Simulation summary

tetragonal Cu1 In1 Sn1 [P4mm, no. 99]
functional: SCAN
mean atomic volume: 20.6 A^3/atom

rhombohedral Cs1 Te2 Tm1 [R-3m, no. 166]
functional: HSEsol
magnetic moment: 0.50 Bohr magnetons per atom

Mo2GaC MAX phase [P63/mmc], -1.6% uniaxial strain along [0001]
functional: LDA (VWN)
density of states within about 0.2 eV of the Fermi energy: 0.576 states/eV per atom

monoclinic Cd1 Cs4 Si2 Zn1 [C2/m, no. 12]
functional: r²SCAN
volumetric mass density: 4.001 g/cm³
avg. NN distance r_NN: 3.126 Å
a-axis lattice constant: 8.111 Å
b lattice parameter: 11.65 Å
c-axis lattice parameter: 6.725 Å
β angle of the conventional unit cell: 90.42 °

trigonal La3 Lu2 O9 Y1 [P3m1, no. 156]
functional: MACE-MPA-0 (machine-learned potential)
mean atomic volume: 14.8 A^3/atom

rhombohedral Pb4 S2 Se3 Sn1 [R-3m, no. 166]
functional: r2SCAN+rVV10
remark: doubtful
harmonic average of the effective mass of holes over crystal directions: 0.111 m₀

tetragonal Cu1 P4 Pd3 Sr2 [P-4m2, no. 115], +3% biaxial strain parallel to (001)
functional: LDA (VWN)
remark: doubtful
density of states within about 0.2 eV of the Fermi energy: 0.417 states/eV per atom

ZnS [P63mc], at 10 GPa
functional: HSE
theoretical minimum direct band gap: 3.844 eV
measured: ZnS (β, F-43m) at ambient pressure: band gap 3.6 eV (0 K)

monoclinic Au1 In1 Ni4 [C2/m, no. 12], at the lattice parameters of Pd4AuIn
functional: r²SCAN
density of states within about 0.2 eV of the Fermi energy: 1.238 states/eV per atom
spin polarisation of the electronic states near the Fermi level: -70.29 %
largest local magnetic moment (spin contribution): 0.758 μB

MoO2 [Pa-3], on the lattice of RuO2
functional: GGA-PBEsol
density of states within about 0.4 eV of the Fermi energy: 0.705 states/eV per atom
spin polarisation of the electronic states near the Fermi level: 21.26 %
largest local magnetic moment (spin contribution): 1.027 μB

tetragonal Co8 Ir1 [I4/mmm, no. 139], at 4 GPa
functional: GGA-PBEsol
density of states within about 0.2 eV of the Fermi energy: 1.311 states/eV per atom
spin polarisation of the electronic states near the Fermi level: -42.48 %
largest local magnetic moment (spin contribution): 1.583 μB

orthorhombic Pd1 Sn3 [Cmce, no. 64], +3% biaxial strain parallel to (100)
functional: r²SCAN
mean atomic volume: 23.8 A^3/atom
measured: unstrained Pd1 Sn3 (Cmce): volume 22.60 Å³/atom (diffraction)

Hf3 S8 Ti1, free-standing 2D crystal, biaxially strained in plane by -1.5%
functional: HISS
conduction band minimum below the vacuum level: 5.30 eV

Heusler MnCo2Si [Fm-3m, no. 225], -1% biaxial strain parallel to (111)
functional: r²SCAN
magnetic moment: 1.25 Bohr magnetons per atom
measured: unstrained MnCo2Si (L2_1 Heusler, Fm-3m): saturation moment per atom 1.23 μB

beta-BaB2O4, +2% strain along [0001], no Poisson relaxation
functional: GGA-PBEsol
theoretical E_g: 4.78 eV
measured: unstrained BaB2O4 (β, R3c): band gap 6.2 eV (single crystal, 298 K, direct)

rhombohedral Ag2 I6 Te1 [R-3, no. 148]
functional: LDA (VWN)
remark: doubtful
harmonic average of the effective mass of holes over crystal directions: 0.771 m₀